Calculated properties

cubic gallium phosphide; r2SCAN; mean atomic volume 20.6 Å³/atom [measured: volume 20.24 Å³/atom (diffraction)]
YGaN2 (P4/mmm); MACE-MPA-0 (machine-learned potential); mean atomic volume 12.8 Å³/atom
Co4NiSi10 (cobalt nickel silicide) (No. 166), +0.8% (10-10) biaxial strain; PET-OMAD-S (machine-learned potential); mean atomic volume 12.7 Å³/atom
CMoSZr (No. 187); PET-MAD-S 1.6 (machine-learned potential); mean atomic volume 14.3 Å³/atom
InAl3As4 (indium aluminum arsenide) (No. 160); CHGNet 0.3.0 (machine-learned potential); mean atomic volume 24.9 Å³/atom
Co5Ni3Ge4 (Pmm2); PBEsol; mean atomic volume 11.2 Å³/atom
tantalum (Ta) (No. 229); PBE; mean atomic volume 18.3 Å³/atom [measured: volume 18.06 Å³/atom (diffraction)]
AsGaInP (No. 160); PET-OMat-S (machine-learned potential); mean atomic volume 25.1 Å³/atom
Cl2Cs2F4Si (No. 139), +1% (110) biaxial strain; r2SCAN; mean atomic volume 22.7 Å³/atom
ZnCdNb2O7 (Imma); MACE-MPA-0 (machine-learned potential); mean atomic volume 13.1 Å³/atom
GeN4Si2 (No. 11), -0.5% (010) biaxial strain; PBEsol; mean atomic volume 11.0 Å³/atom
Al2AsP (No. 160), -1% (0001) biaxial strain; PET-OMat-S (machine-learned potential); mean atomic volume 21.8 Å³/atom
Mg2SeTe4Zn3 (No. 160); PET-OMAD-S+D3(BJ) (machine-learned potential); mean atomic volume 27.7 Å³/atom
AgCuO (Cmcm), -3% biaxial strain in the (100) plane; PBEsol; mean atomic volume 12.9 Å³/atom
Pb2LaNbO6 (lead lanthanum niobium oxide) (No. 25); MACE-MPA-0 (machine-learned potential); mean atomic volume 18.2 Å³/atom
HfTi2NbN4 (hafnium titanium niobium nitride) (No. 25), pressurized to 1.5 GPa; PBEsol; mean atomic volume 10.2 Å³/atom
EuPd2Ge2 (P4/nmm); PBE; mean atomic volume 19.6 Å³/atom
cobalt monoboride (CoB) (No. 63), uniaxial [100] strain of +2.4%; PBE; mean atomic volume 7.9 Å³/atom [measured: unstrained CoB (Pnma): volume 7.86 Å³/atom (diffraction)]
GeO2TeTi (No. 107); PBEsol; mean atomic volume 15.3 Å³/atom
NbMo3S8 (niobium molybdenum sulfide) (No. 187), uniaxial [0001] strain of -1.5%; PBE+D3(BJ); mean atomic volume 17.3 Å³/atom
MoTiS4 (molybdenum titanium sulfide) (No. 164); PBE+D3(BJ); mean atomic volume 17.7 Å³/atom
GeSeSr4Te4 (No. 160); MACE-MPA-0 (machine-learned potential); mean atomic volume 34.5 Å³/atom
PtAg intermetallic (No. 187); PET-OMat-S (machine-learned potential); mean atomic volume 16.4 Å³/atom
AlAsBiGa (No. 24); r2SCAN; mean atomic volume 27.0 Å³/atom